Calculated properties

formula  space group  case  functional  volume [Å³ per atom]  lab value
As2BaO8Ti  C2/m  -  DFT-PBEsol  14.8  -
Se8TiZr3  Cmmm  +1.5% uniaxial strain parallel to [010]  SOGGA  24.9  -
Nb7Si  I4/mmm  -  DFT-PBEsol  16.9  -
Ir3Si  I4/mcm  -  DFT-PBEsol  13.6  -
GeO6Sn3Zn2  Cm  -  hybrid DFT (HSE06)  16.6  -
CaIn2O6Si  Cc  pressure: 4 GPa  DFT-PBEsol  12.5  -
gold (Au)  -  -1.2% uniaxial strain parallel to [110]  MS1  16.9  unstrained Au (Fm-3m): volume = 16.88 Å³/atom (293 K, diffraction)
C3H5AuFAs  P2_1/m  -  SevenNet-l3i5+D3(BJ) (machine-learned potential)  9.4  -
Na4O5Te  I4  -  DFT-PBEsol  12.9  Na4O5Te (P-1): volume = 11.88 Å³/atom (diffraction)
K2P2Rb2Zn  R-3m  +2.4% uniaxial strain parallel to [1-100]  DFT-PBEsol  35.6  -
MnAu5  Pmmn  spins ferromagnetic  DFT-PBEsol  16.6  -
As4LiPt3Sr2  P-4m2  -  PET-OMAD-S (machine-learned potential)  19.6  -
Cu2MgSnTe4  I-42m  -  DFT (r2SCAN)  30.0  -
CaIrO3-type ferric oxide  -  -1.6% biaxial strain parallel to (001)  DFT (r2SCAN)  9.5  unstrained Fe2O3 (R-3c): volume = 10.09 Å³/atom (diffraction)
AgAl3  Pmmn  -  EAM (force field)  16.7  -
Mo3W5  Im-3m  -  hybrid DFT (HSE06)  15.7  -